DFT results

Experimentally, unstrained La4 O4 Se3 (Amm2) has a volume of 21.02 Å³/atom (298 K, diffraction). Within r2SCAN, La4 O4 Se3 in Amm2, orthorhombic (-1.6% biaxial strain parallel to (010)) is found to have a volume of 20.7 Å³ per atom.
Within HSE06+D3, C2F4 in P21/c (at 3 GPa) (remark: without LO-TO splitting) is found to have a highest zone-center phonon of 1971 cm⁻¹.
Co3CdN in Pm-3m was studied in LDA, where its density of states within about 0.2 eV of the Fermi level equals 1.222 states/eV per atom, its spin polarisation near the Fermi level equals -51.22 % and its largest spin moment on one atom equals 0.977 μB.
Within r2SCAN, Ti2TaPb intermetallic in P4/mmm, tetragonal is found to have a density of 10.74 g/cm³, a mean distance to the nearest neighbour of 2.870 Å, a lattice constant a of 3.448 Å, a lattice constant c of 6.296 Å and a mean distance from the Pb site to its 10 nearest neighbours of 3.006 Å.
Ba2Sr3CaO6 (barium strontium calcium oxide) in C2/m, monoclinic was studied in vdW-DF-cx (remark: doubtful: it includes the strain energy of another functional's geometry), where its formation energy equals -2.87 eV per atom.
In2GaAlSe4 in C2 was studied in evGW0@r²SCAN, where its calculated smallest direct gap equals 2.631 eV.
Within r2SCAN, C2 O4 Rb1 S2 Sc1 in P-1, triclinic is found to have a static dielectric constant of 8.2.
Within HISS, TaRuRh2 in P4/mmm (remark: without LO-TO splitting) is found to have a highest zone-center phonon of 245 cm⁻¹.
Within r2SCAN, F2 Lu1 O6 Sc1 Se2 in Pm, monoclinic is found to have a static dielectric constant of 9.5.
Within r²SCAN+D3(BJ), Ta5Nb3Se4 (tantalum niobium selenide) in I4mm, tetragonal is found to have a volume of 18.7 Å³ per atom.
Within r2SCAN, BaCaCdO3 (barium calcium cadmium oxide) in Cmcm, orthorhombic is found to have a volume of 17.6 Å³ per atom.
SnGe2SiO8 in Immm was studied in HSE06, where its electron effective mass equals 0.29 electron masses.